Computed values

crystal & space group & case & functional & remark & result & observed \\
\hline
(0 0 1)-oriented BiS$_2$ surface & C2/m, No. 12 & 13.2 Å thick film & GGA-PBEsol & - & calculated band gap 1.03 eV & BiS2 (monoclinic high-pressure phase, C2/m): band gap 1.1 eV (powder, UV-Vis-NIR spectroscopy) \\
ordered Sn$_{0.125}$Ge$_{0.25}$Si$_{0.625}$ & R3m, No. 160 & neutral Va$_{\mathrm{Sn}}$, 32-atom supercell, elemental reference states & r²SCAN & doubtful: it includes the strain energy of another functional's geometry & formation energy 2.98 eV & - \\
Zr$_2$TiN$_3$ & P$\bar{3}$m1, No. 164 & F$_{\mathrm{N}}$ (next to 3 Ti and 3 Zr), doped with 16.7% fluorine & GGA-PBE & - & density of states within about 0.4 eV of the Fermi level 0.447 states/eV per atom & - \\
(1 0 0)-oriented TiPdSi$_2$ surface & Pmn2$_1$, No. 31 & 7.8 Å thick film & GGA-PBE & - & mean distance to the nearest neighbour 2.502 Å; distance between the film's outermost nuclei 6.120 Å; shortest distance between two atoms 2.432 Å & - \\
(1 0 0)-oriented MnP-type WP surface & - & 5.7 Å thick film & r²SCAN & doubtful: it includes the strain energy of another functional's geometry & surface energy 2.36 J/m2 & - \\
ScAgP$_2$S$_6$ & P$\bar{3}$1c, No. 163 & freestanding sheet, thickness of 2 layers & GGA-PBEsol & - & calculated band gap 1.89 eV & - \\
ZrTiGe2Si2 & F222 & - & PET-OMAD-S (machine-learned potential) & - & volume 15.9 Å³/atom & - \\
ordered CdS$_{0.75}$Te$_{0.25}$ & R$\bar{3}$m, No. 166 & - & MACE-MPA-0 (machine-learned potential) & - & volume 22.7 Å³/atom & - \\
(0 1 0)-oriented SiGe$_2$N$_4$ surface & P2$_1$/m, No. 11 & 7.6 Å thick film & SevenNet-0 (machine-learned potential) & - & surface energy 2.03 J/m2 & - \\
TiN & - & - & AM05 & - & density of states within about 0.4 eV of the Fermi level 0.406 states/eV per atom & - \\
(1 0 0)-oriented D022 TiAl$_3$ surface & - & 7.6 Å thick film & GGA-PBEsol & - & surface energy 1.99 J/m2 & - \\
(0 1 0)-oriented NaCoF$_4$ surface & Cmmm, No. 65 & 10.7 Å thick film & PBEsol+U & - & largest spin moment on one atom 3.251 μB & - \\
zinc-blende AlAs & F-43m & (110) surface, 8.1 Å film & PBEsol+D3(BJ) & doubtful: it includes the strain energy of another functional's geometry & surface energy 1.08 J/m2 & - \\
GaGe$_2$SbTe$_5$ & P3m1, No. 156 & In$_{\mathrm{Sb}}$, substituted fraction x = 1/4 & rVV10 & - & density of states within about 0.4 eV of the Fermi level 0.395 states/eV per atom & - \\
Mo$_3$S$_5$Se & Cm, No. 8 & freestanding sheet, 1L nanosheet & HSE06@PBE & - & calculated band gap 2.32 eV & - \\
CoAl & - & (100)-oriented slab, approximately 8 Å thick, indexed in the ordered unit cell, with Ga on the outermost Al sites & DFT-LDA & - & density of states within about 0.2 eV of the Fermi level 1.112 states/eV per atom; spin polarisation near the Fermi level -46.70 %; largest spin moment on one atom 1.079 μB & - \\